GGA-PBE predicts that GaAuSe2 [P3m1] has an electronic density of states near the Fermi level (within about 0.2 eV) of 0.245 states/eV per atom and a Fermi-surface average of vF of 3.694 10⁵ m/s.
r²SCAN gives WTaTe8 [P422] (uniaxially strained by -1.5% along [001], zero transverse strain) an electronic density of states near the Fermi level (within about 0.2 eV) of 0.321 states/eV per atom.
PBE+D3(BJ) predicts that WTaSe3Te [P3m1] (-0.8% uniaxial strain along [11-20]) has an electronic density of states near the Fermi level (within about 0.2 eV) of 0.662 states/eV per atom, a strain energy per atom of 0.712 meV/atom and a uniaxial stress (+ tensile, − compressive) of -0.925 GPa.
vdW-DF gives ZrSi4C2Ge3 [R3m] an electronic density of states near the Fermi level (within about 0.2 eV) of 0.411 states/eV per atom.
optB86b-vdW gives PdPtFe2 [P4/mmm] (-3% biaxial strain parallel to (100), zero out-of-plane strain) an electronic density of states near the Fermi level (within about 0.2 eV) of 0.622 states/eV per atom, a Fermi-surface average of vF of 4.199 10⁵ m/s, a spin polarisation in the vicinity of the Fermi level of -39.71 %, a highest spin moment of any atom of 2.792 μ_B, a strain energy per atom of 38.80 meV/atom and an avg. in-plane stress (+ = tension) of -16.39 GPa.
rSCAN gives Mo2Nb [P-3m1] ((0001) plane strained biaxially by +1.2%) an electronic density of states near the Fermi level (within about 0.2 eV) of 0.515 states/eV per atom.
GGA-PBEsol predicts that CuZn3O4 [P3m1] has an electronic density of states near the Fermi level (within about 0.2 eV) of 0.407 states/eV per atom, a spin polarisation in the vicinity of the Fermi level of -28.07 % and a highest spin moment of any atom of 0.192 μ_B.
In experiments on Cr (Im-3m), the shear modulus is 115 GPa (293 K, isotropic aggregate), the Young's modulus is 279 GPa (300 K, bulk), the C11 is 350 GPa (single crystal, 300 K) and the C12 is 67.8 GPa (bcc, single crystal, 298 K, adiabatic). r²SCAN gives Cr (chromium) [Im-3m] (remark: doubtful) an electronic density of states near the Fermi level (within about 0.2 eV) of 0.616 states/eV per atom, a Fermi-surface average of vF of 5.670 10⁵ m/s, a Hill shear modulus of 130.8 GPa, a Young's modulus (Voigt–Reuss–Hill average) of 340.4 GPa, an elastic stiffness coefficient c11 of 549.0 GPa and an elastic stiffness coefficient c12 of 153.3 GPa.
rev-vdW-DF2 gives alpha-AuO2F6 (pressurized to 1.5 GPa) (remark: doubtful: the average over energy may be far from the value at the Fermi level itself, and can even change the other way) an electronic density of states near the Fermi level (within about 0.2 eV) of 0.947 states/eV per atom.
GGA-PBEsol gives W3Ta2 [C2/m] an electronic density of states near the Fermi level (within about 0.2 eV) of 0.521 states/eV per atom.
PW91 predicts that ordered CoGe0.5Si0.5 [Pmn21] (lattice parameters set to Pt2GeSi values) has an electronic density of states near the Fermi level (within about 0.2 eV) of 1.003 states/eV per atom.
GGA-PBEsol gives HfSi (hafnium monosilicide) [Cmmm] an electronic density of states near the Fermi level (within about 0.2 eV) of 0.432 states/eV per atom and a Fermi-surface average of vF of 5.150 10⁵ m/s.
SCAN predicts that CsCl-type YAu has an electronic density of states near the Fermi level (within about 0.2 eV) of 0.498 states/eV per atom and a Fermi-surface average of vF of 7.347 10⁵ m/s.
DFT-LDA gives SnNi2Sc2 [P4/mbm] (under uniaxial strain of -1.5% in the [001] direction) an electronic density of states near the Fermi level (within about 0.2 eV) of 0.669 states/eV per atom.
GGA-PBEsol predicts that Ni2BaAs2 [C2/m] ((001) plane strained biaxially by +1.6%) has an electronic density of states near the Fermi level (within about 0.2 eV) of 0.714 states/eV per atom, a strain energy per atom of 4.140 meV/atom and an avg. in-plane stress (+ = tension) of 2.095 GPa.
optB88-vdW gives TaNbC2 [P4/mmm] (+2% biaxial strain in the (110) plane) an electronic density of states near the Fermi level (within about 0.2 eV) of 0.347 states/eV per atom and a Fermi-surface average of vF of 8.348 10⁵ m/s.